compound; symmetry; method; volume [Å³/atom]; expt.
PtSbTe; P2_13; DFT (PBEsol); 23.3; -
HfTa3C2; P-3m1; r2SCAN meta-GGA; 14.4; -
palmierite-type Ba3Nb2O8; R-3m; r2SCAN meta-GGA; 17.4; volume = 17.29 Å³/atom (diffraction)
ordered Mg0.25Cd0.75Se; I-42m; r2SCAN meta-GGA; 28.2; -
MoTe2; P63/mmc; HSE06+D3; 22.9; volume = 24.96 Å³/atom (diffraction)
SbPOF8; P21/c; HSE06+D3; 15.2; -
Zn2Ge3O8; P4332; r2SCAN meta-GGA; 10.7; volume = 10.65 Å³/atom (diffraction)
Mn3GeN; I4/mcm; r2SCAN meta-GGA; 12.5; -
Bi2MgMnO6; P2_1/c; r2SCAN+U; 11.8; -
ZnAl2Si; P4/mmm; r2SCAN+rVV10; 15.1; -
MnNi2; I4_1/amd; r2SCAN meta-GGA; 11.5; -
CaHoFe2O6; Pmn2_1; r2SCAN meta-GGA; 10.9; -
TlGaO2; Ima2; r2SCANh; 15.6; -
ScHfN; P3m1; DFT (PBEsol); 15.4; -
ordered CdTe0.875Se0.125; F-43m; r2SCAN+rVV10; 33.8; -
Hf2Ni2P3; C2/m; r2SCAN meta-GGA; 14.7; -
pentacopper silicide; P-62m; r2SCAN meta-GGA; 11.5; -
Ca2NiRh4B4; Fmmm; r2SCAN meta-GGA; 13.0; -
Hf2Ti2N3; C2/m; r2SCAN meta-GGA; 12.0; -
BaPt; P6_3/mmc; r2SCAN meta-GGA; 30.5; volume = 30.01 Å³/atom (293 K, diffraction)
Y2B3; Cmcm; r2SCAN meta-GGA; 14.5; -
α-spodumene (LiAlSi2O6); -; r2SCAN meta-GGA; 9.7; volume = 9.73 Å³/atom (297 K, diffraction)
NaAlTe2; I4/mcm; r2SCAN+rVV10; 28.7; -
K5NbO5; Pbcm; r2SCAN meta-GGA; 20.3; -